Compound, Symmetry, experiment, Theory, Formation enthalpy [eV/atom]
cubic perovskite BZO, -, "formation enthalpy -1769 kJ/mol (cubic, 298 K)", r²SCAN+rVV10, -3.67
Ba2InSbSe5, Cmc21, -, HSE06, -1.33
rock-salt LiBr, Fm-3m, formation enthalpy -350.9 kJ/mol (298 K), LAK, -1.72
ferruccite (sodium fluoroborate), -, "formation enthalpy -1845 kJ/mol (298 K, Kubaschewski's thermochemical tables)", optB88-vdW, -3.10
YPtSb, F-43m, -, BEEF-vdW, -1.17
cubic CsPbCl3, Pm-3m, -, PBEsol, -1.54
NaH (sodium hydride), Fm-3m, "formation enthalpy -56.6 kJ/mol (NaCl type, 298 K)", PBE, -0.20
CsMnBr3, P63/mmc, -, r²SCAN+rVV10, -1.62
antifluorite magnesium germanide, -, formation enthalpy -27.53 kcal/mol (298 K), HSEsol, -0.33
ZnAs (zinc monoarsenide), Pbca, -, LAK, -0.20
Sc5Si3, P63/mcm, formation enthalpy -719.1 kJ/mol (solute-solvent drop calorimetry at 1473 K), HSE06, -0.82
olivine-type cadmium orthogermanate, -, -, HSE06+D3, -1.45
Na2O12Se4Zn3, C2/c, -, revPBE, -1.09
CdCsInTe3, C2/c, -, SCAN, -0.74
B2 AgSc, -, "formation enthalpy -52.5 kJ/mol, or -0.272 eV/atom", "PET-OMATPES (a learned potential that was trained on r²SCAN), at its own relaxed structure and not DFT's", -0.27
CdCsDySe3, Cmcm, -, B3LYP, -1.59